First-principles data

trigonal Th3NbSn4Ge (P-31m, trigonal) by r2SCAN meta-GGA → average volume per atom 25.9 Å³/atom
triclinic Eu2Cr5O10 (P-1, triclinic) by r2SCAN meta-GGA → average volume per atom 12.3 Å³/atom
orthorhombic TlLa2CuSe4 (Cmcm, orthorhombic) by r2SCAN meta-GGA → average volume per atom 28.9 Å³/atom
tetragonal Ti5VGa2 (P-4m2, tetragonal) by DFT (PBEsol) → average volume per atom 15.2 Å³/atom
Th2O2NH (P-4m2) by r2SCAN meta-GGA → average volume per atom 14.7 Å³/atom
orthorhombic CsBiTa2O7 (Amm2, orthorhombic) by r2SCAN meta-GGA → average volume per atom 16.0 Å³/atom
YF3 (Pm-3m) by r2SCAN meta-GGA → average volume per atom 20.6 Å³/atom; vs observed: YF3 (Pnma): volume = 11.96 Å³/atom (diffraction)
ScOs3B4 (P63/m) by r2SCAN meta-GGA → average volume per atom 10.6 Å³/atom; vs observed: ScOs3B4 (Cmcm): volume = 10.68 Å³/atom (diffraction)
β-VO(PO4) (Pnma) by r2SCAN+U → average volume per atom 11.9 Å³/atom; vs observed: volume = 11.87 Å³/atom (diffraction)
orthorhombic KTaS3 (Cmc21, orthorhombic) by r2SCAN meta-GGA → average volume per atom 28.0 Å³/atom
hexagonal FeNiGa (P63/mmc, hexagonal) by r2SCAN meta-GGA → average volume per atom 12.2 Å³/atom
tetragonal BiTe2O5Br (P4/mmm, tetragonal) by r2SCAN+rVV10 → average volume per atom 15.1 Å³/atom
orthorhombic NaAlS2 (Pna21, orthorhombic) by r2SCAN+rVV10 → average volume per atom 22.2 Å³/atom
Ba2PdO3 (Immm) by r2SCANh → average volume per atom 17.4 Å³/atom; vs observed: volume = 17.39 Å³/atom (diffraction)
monoclinic Sr2AuAs (P21/m, monoclinic) by r2SCAN meta-GGA → average volume per atom 29.1 Å³/atom
LuHfRu6B (F-43m) by r2SCAN meta-GGA → average volume per atom 14.5 Å³/atom
orthorhombic Ba2ZnAlSi2 (Pmm2, orthorhombic) by r2SCAN meta-GGA → average volume per atom 27.3 Å³/atom
CsV3Bi4Te (P6/mmm) by r2SCAN meta-GGA → average volume per atom 30.6 Å³/atom
orthorhombic SrBr2 (Pnma, orthorhombic) by r2SCAN+rVV10 → average volume per atom 37.2 Å³/atom; vs observed: volume = 37.65 Å³/atom (diffraction)
tetragonal TiVH4 (I41/amd, tetragonal) by r2SCAN meta-GGA → average volume per atom 6.8 Å³/atom
cubic AgI (Fm-3m, cubic) by r2SCAN meta-GGA → average volume per atom 28.8 Å³/atom; vs observed: AgI (P6mm): volume = 34.45 Å³/atom (diffraction)
Zn2SiS4 (Pmn21) by DFT (PBE) → average volume per atom 21.3 Å³/atom
tetragonal GdPtSi (I41md, tetragonal) by r2SCAN meta-GGA → average volume per atom 20.4 Å³/atom
CaCl2-type CaBr2 (Pnnm) by DFT (PBE) → average volume per atom 34.2 Å³/atom; vs observed: volume = 32.74 Å³/atom (diffraction)